Simulation summary

Calculations on rock-salt PbSe with GFN1-xTB (tight binding) yield a volume of 26.0 Å³ per atom. As measured, it has a volume of 28.45 Å³/atom (120 K, diffraction).
Calculations on InAlN2 (space group P3m1) with GW (G0W0@PBE) yield a calculated band gap of 1.37 eV. When Al0.5In0.5N (alloy, wurtzite, P63mc) is measured, the optical gap is 2.56 eV (film, sputtered on sapphire, degenerate n-type 10^20-10^21 cm-3, Burstein-Moss shifted).
With DFT (LDA), we obtain for Hf2ZrTaSe8 (space group P2/m) (-1% [010] uniaxial strain) a calculated band gap of 0.00 eV.
With DFT (PBE), we obtain for Te (space group Pmc21) (remark: doubtful) a mean distance to the nearest neighbour of 3.042 Å.